{"formula": "La2TiN2S2", "sg": "P-6m2", "xc": "r²SCAN", "crystallographic density Dx [g/cm^3]": 5.199, "mean nearest-neighbor separation [Å]": 2.424, "lattice parameter a [Å]": 3.608, "lattice constant c [Å]": 11.84, "average Ti-site bond length (3 nearest neighbors) [Å]": 2.083}
{"formula": "Al1 N1 Ti1", "sg": "I4̄m2, tetragonal", "xc": "GGA-PBE", "crystallographic density Dx [g/cm^3]": 4.095, "mean nearest-neighbor separation [Å]": 2.025, "lattice parameter a [Å]": 4.212, "lattice constant c [Å]": 8.126, "average Al-site bond length (3 nearest neighbors) [Å]": 2.086}
{"formula": "ordered Si₀.₇₅Sn₀.₂₅", "sg": "P4̄m2, tetragonal", "xc": "GGA-PBE", "crystallographic density Dx [g/cm^3]": 3.531, "mean nearest-neighbor separation [Å]": 2.454, "lattice parameter a [Å]": 4.061, "lattice constant c [Å]": 5.789, "average Sn-site bond length (4 nearest neighbors) [Å]": 2.581}
{"formula": "Ag1 Bi1 O3", "sg": "R3̄, rhombohedral", "xc": "GGA-PBEsol", "crystallographic density Dx [g/cm^3]": 8.409, "mean nearest-neighbor separation [Å]": 2.172, "lattice parameter a [Å]": 5.703, "lattice constant c [Å]": 15.35, "average Ag-site bond length (3 nearest neighbors) [Å]": 2.289, "experimental value": "density = 8.18 g/cm³ (ilmenite-type, 296 K, from unit cell, neutron powder diffraction), a = 5.641, c = 16.118 Å (neutron powder diffraction)"}
{"formula": "Re1 S1 Se1", "sg": "R3m, rhombohedral", "xc": "PBE+D3(BJ)", "crystallographic density Dx [g/cm^3]": 9.205, "mean nearest-neighbor separation [Å]": 2.437, "lattice parameter a [Å]": 3.133, "lattice constant c [Å]": 18.92, "average Re-site bond length (6 nearest neighbors) [Å]": 2.474}
{"formula": "Al1 Ni1", "sg": "Cmcm, orthorhombic", "xc": "GGA-PBEsol", "crystallographic density Dx [g/cm^3]": 5.813, "mean nearest-neighbor separation [Å]": 2.371, "lattice parameter a [Å]": 2.639, "b-axis lattice constant [Å]": 9.205, "lattice constant c [Å]": 4.030, "average Al-site bond length (2 nearest neighbors) [Å]": 2.424, "experimental value": "Al1 Ni1 (B2, Pm-3m): density = 5.98 g/cm³"}
{"formula": "Mg3S2Se", "sg": "P3m1", "xc": "GGA-PBEsol", "crystallographic density Dx [g/cm^3]": 2.524, "mean nearest-neighbor separation [Å]": 2.464, "lattice parameter a [Å]": 4.059, "lattice constant c [Å]": 9.960, "average Mg-site bond length (4 nearest neighbors) [Å]": 2.488}
{"formula": "B6 N5 Sb1", "sg": "Amm2, orthorhombic", "xc": "r2SCAN+D3(BJ)", "crystallographic density Dx [g/cm^3]": 3.351, "mean nearest-neighbor separation [Å]": 1.504, "lattice parameter a [Å]": 6.620, "b-axis lattice constant [Å]": 2.634, "lattice constant c [Å]": 14.59, "average Sb-site bond length (3 nearest neighbors) [Å]": 1.970}
{"formula": "ordered Hf₀.₅Zr₀.₅O₂", "sg": "P4̄m2, tetragonal", "xc": "DFT-LDA", "crystallographic density Dx [g/cm^3]": 8.623, "mean nearest-neighbor separation [Å]": 2.060, "lattice parameter a [Å]": 3.547, "lattice constant c [Å]": 5.107, "average Zr-site bond length (4 nearest neighbors) [Å]": 2.064}
{"formula": "zincblende CaS", "xc": "GGA-PBE", "crystallographic density Dx [g/cm^3]": 1.918, "mean nearest-neighbor separation [Å]": 2.727, "lattice parameter a [Å]": 6.298, "minimum Ca–neighbor distance d_min [Å]": 2.727, "experimental value": "CaS (oldhamite, cubic, Fm-3m): density = 2.59 g/cm³"}
{"formula": "Al1 As2 B1", "sg": "P6̄m2, hexagonal", "xc": "PBE+D3(BJ)", "crystallographic density Dx [g/cm^3]": 3.703, "mean nearest-neighbor separation [Å]": 2.193, "lattice parameter a [Å]": 3.799, "lattice constant c [Å]": 6.733, "average As-site bond length (3 nearest neighbors) [Å]": 2.193}
{"formula": "Mo1 O2", "sg": "I4/m, tetragonal", "xc": "GGA-PBE", "crystallographic density Dx [g/cm^3]": 4.870, "mean nearest-neighbor separation [Å]": 2.009, "lattice parameter a [Å]": 10.45, "lattice constant c [Å]": 3.197, "minimum Mo–neighbor distance d_min [Å]": 1.988, "experimental value": "Mo1 O2 (P21/c): density = 6.47 g/cm³ (given as specific gravity)"}
{"formula": "α-GeSe", "sg": "Pnma, orthorhombic", "xc": "rev-vdW-DF2", "crystallographic density Dx [g/cm^3]": 5.328, "mean nearest-neighbor separation [Å]": 2.575, "lattice parameter a [Å]": 11.13, "b-axis lattice constant [Å]": 3.905, "lattice constant c [Å]": 4.350, "minimum Ge–neighbor distance d_min [Å]": 2.575, "experimental value": "density = 5.52 g/cm³ (orthorhombic), a = 10.82, c = 4.403 Å (orthorhombic black-phosphorus-like, Pnma setting, X-ray diffraction, on the paper's own axes)"}
{"formula": "Cl6 Cs2 Na1 Y1", "sg": "P4/mmm, tetragonal", "case": "P4/mmm configuration, 67% heteroatomic pairs", "xc": "r²SCAN", "crystallographic density Dx [g/cm^3]": 3.150, "mean nearest-neighbor separation [Å]": 2.861}
{"formula": "As1 In4 N3", "sg": "P4̄3m, cubic", "case": "-0.75% uniaxial deformation along [001]", "xc": "GGA-PBE", "crystallographic density Dx [g/cm^3]": 6.343, "mean nearest-neighbor separation [Å]": 2.277, "distance from arsenic to the closest atom in its first coordination shell [Å]": 2.517, "largest As–ligand distance in the first coordination shell [Å]": 2.517, "strain averaged over the two transverse directions [%]": 0.281}
{"formula": "cubic SrVO₃", "case": "biaxially strained by -1.2% in the (110) plane", "xc": "GGA-PBEsol", "crystallographic density Dx [g/cm^3]": 5.669, "mean nearest-neighbor separation [Å]": 2.048, "distance from oxygen to the closest atom in its first coordination shell [Å]": 1.885, "largest O–ligand distance in the first coordination shell [Å]": 1.904, "(110) out-of-plane strain [%]": 0.810}